Ba$_3$In$_2$O$_6$ (#139), biaxial ε$_∥$ = -2.4%, (001) plane; SCAN0; calculated bandgap energy 3.28 eV; vs measured: unstrained Ba3In2O6 (tetragonal, I4/mmm): band gap = 2.8 eV (powder)
Ag$_3$Au$_3$In$_2$ (#5); r2SCAN meta-GGA; average volume per atom 18.4 Å³ per atom